Au2ZnO4 (space group Fd-3m) | revTPSS (remark: doubtful: a missing or small moment may come from starting with too little spin, or none) | density of states within about 0.4 eV of the Fermi level 1.047 states/eV per atom
IrNi3 (space group C2/m) | vdW-DF-C09 | density of states within about 0.2 eV of the Fermi level 1.573 states/eV per atom | mean Fermi velocity 2.163 10⁵ m/s | spin polarisation near the Fermi level -14.62 % | largest spin moment on one atom 0.543 μB
R-Nb2O5 (space group C2/m) | PBEsol | volume 13.9 Å³/atom [observed: volume = 14.64 Å³/atom (diffraction)]
Ba2LaIrO6 (space group C2/m), +1% biaxial strain parallel to (001), zero out-of-plane strain | PBEsol | magnetic moment 0.20 μB/atom